{"formula": "Tl6SI4", "sg": "P4/mnc, No. 128", "xc": "AM05", "computed band gap E_g [eV]": 1.68, "lab value": "band gap 2.04 eV"}
{"formula": "In2BP3O12", "sg": "P63/m", "xc": "HSE06+D3", "computed band gap E_g [eV]": 6.21}
{"formula": "fluorite cerium(IV) oxide", "xc": "MS2", "computed band gap E_g [eV]": 2.14, "lab value": "band gap 3.2 eV (fluorite, single crystal, UV-visible absorption)"}
{"formula": "Bi3TeO9B", "sg": "P63, No. 173", "case": "based on the r2SCAN crystal structure", "xc": "HSE06 with spin-orbit coupling", "computed band gap E_g [eV]": 3.58}
{"formula": "rhombohedral antimony(III) iodide", "sg": "R-3, No. 148", "case": "cell and ions relaxed in r2SCAN+rVV10", "xc": "QSGW with the vertex", "computed band gap E_g [eV]": 3.07, "lab value": "band gap 2.2 eV"}
{"formula": "Hg3Cs2I8", "sg": "Cm, No. 8", "xc": "r²SCAN", "computed band gap E_g [eV]": 2.12}
{"formula": "InF3", "sg": "R-3c", "case": "on the r2SCAN structure", "xc": "HSE06", "computed band gap E_g [eV]": 6.46, "lab value": "band gap 8.2 eV"}
{"formula": "cotunnite-type lead dibromide", "sg": "Pnma, No. 62", "xc": "PBE0", "computed band gap E_g [eV]": 4.62, "lab value": "optical gap 3.97 eV (8 K, polarized reflectance)"}
{"formula": "titanium(II) bromide (TiBr2)", "sg": "P-3m1, No. 164", "xc": "HSE06+D3", "computed band gap E_g [eV]": 2.38}
{"formula": "alpha-caesium chloride", "case": "cell and ions relaxed in r2SCAN+rVV10", "xc": "HSE06", "computed band gap E_g [eV]": 6.66, "lab value": "band gap 8.3 eV"}
{"formula": "Ru2Ge3", "sg": "P-4c2, No. 116", "xc": "OFR2", "computed band gap E_g [eV]": 0.43, "lab value": "band gap 0.34 eV (high-temperature, thermal gap)"}
{"formula": "TiRu2Si", "sg": "Fm-3m, No. 225", "xc": "LAK", "computed band gap E_g [eV]": 0.26, "lab value": "band gap 0.24 eV (polycrystal)"}